First-principles data

[DFT (PBEsol)] Ge7S2SeTe4 (space group R3m, rhombohedral): calculated band gap E_g = 0.22 eV
[HSE06 hybrid DFT] KNbO3 (space group Pm-3m), +3% uniaxial strain along [001], other dimensions held (remark: doubtful: two programs disagree under PBEsol): extinction coefficient at 193 nm = 1.481
[HSE06 hybrid DFT] Hf2VS2Se4 (space group P3m1), on the lattice of Hf2TaS2Se4: average DOS within approximately ±0.2 eV of the Fermi level = 0.044 states/eV per atom, near-E_F spin polarization = 69.35 %, highest spin magnetic moment among all atomic sites = 1.389 μ_B
[HSE06 hybrid DFT] In2GeS5 (space group P1, triclinic): calculated band gap E_g = 2.75 eV
[SevenNet-0 (machine-learned potential)] Nb2InO6 (space group C2/m): shear modulus (VRH average) = 29.59 GPa, modulus of elasticity (Hill average) = 74.82 GPa, Poisson's ratio from the Hill-averaged bulk and shear moduli = 0.264, longitudinal sound velocity v_l (polycrystalline) = 4.266 km/s, polycrystalline shear wave velocity = 2.415 km/s, elastic-constant Debye temperature T_D = 328.5 K
[DD-RSH-CAM] ZrTi3O8 (space group Pm, monoclinic), +2.4% strain along [010], no Poisson relaxation: calculated minimum direct band gap = 5.171 eV
[vdW-DF] Cs3NbO4 (space group Imm2), +1.5% biaxial strain in the (001) plane: V/N = 28.1 Å^3/atom
[r²SCAN-L] TiSTe (space group R-3m): average DOS within approximately ±0.2 eV of the Fermi level = 0.430 states/eV per atom
[DD-RSH-CAM] Mg3CdZnSeTe4 (space group Cm, monoclinic): calculated band gap E_g = 2.67 eV
[r2SCAN meta-GGA] Sc3PtMn2 (space group P4/mmm, tetragonal): K_0 = 80 GPa
[WC] Ba2HfOS3 (space group Immm): calculated band gap E_g = 1.53 eV
[r2SCAN meta-GGA] SrMgAg2In2 (space group P-3m1), +0.5% biaxial strain in the (0001) plane: cell length a = 4.781 Å, c-axis lattice parameter = 7.594 Å, mass density = 6.155 g/cm^3, average nearest-neighbor distance = 2.948 Å, smallest first-neighbour distance of indium = 2.774 Å, maximum distance from In to its first-shell neighbors = 3.527 Å
[r²SCAN-L] In2SbAs (space group P-6m2, hexagonal), under an applied pressure of 2 GPa: average DOS within approximately ±0.4 eV of the Fermi level = 0.432 states/eV per atom
[HSE12s] L12 LaPd3: V/N = 18.6 Å^3/atom; vs observed: volume = 18.89 Å³/atom (diffraction)
[DFT (PBEsol)] Pb2SnTiO6 (space group P4/mmm, tetragonal): V/N = 12.8 Å^3/atom
[HSE06 hybrid DFT] Cr3Mo3Sn2 (space group R-3, rhombohedral): formation energy from the elements = 0.63 eV atom⁻¹
[PET-OMat-S (machine-learned potential)] Ru2Mo2Si3Ge (space group P4mm): V/N = 13.7 Å^3/atom
[SevenNet-0 (machine-learned potential)] ScZn3AlO6 (space group R3m, rhombohedral): shear modulus (VRH average) = 52.07 GPa, modulus of elasticity (Hill average) = 140.3 GPa, C11 = 225.0 GPa, C12 = 123.3 GPa, C13 = 105.5 GPa, C33 = 258.8 GPa
[r²SCAN+SOC] CrSnO2 (space group P63/mmc), spins parallel: net magnetic moment μ = 0.75 Bohr magnetons per atom
[r2SCAN meta-GGA] Hg3GeO4 (space group P1, triclinic): calculated minimum direct band gap = 2.629 eV
[r²SCAN+SOC] Ta2W3Ti2 (space group R-3m): average DOS within approximately ±0.2 eV of the Fermi level = 1.129 states/eV per atom
[Stillinger-Weber (force field)] Cd5S4Se (space group R3m, rhombohedral), (0001)-plane biaxial strain: +1%: E(ε) − E(0) = 2.132 meV/atom, half-trace of the in-plane stress tensor (compression negative) = 1.310 GPa
[GFN1-xTB (tight binding)] Ga3AlBAs5 (space group R3m, rhombohedral): V/N = 21.3 Å^3/atom
[PET-OMat-S (machine-learned potential)] Mn3Pd4 (space group C2/m) (remark: not the ground state): lowest zone-center optical phonon frequency (negative if imaginary) = 93.23 cm-1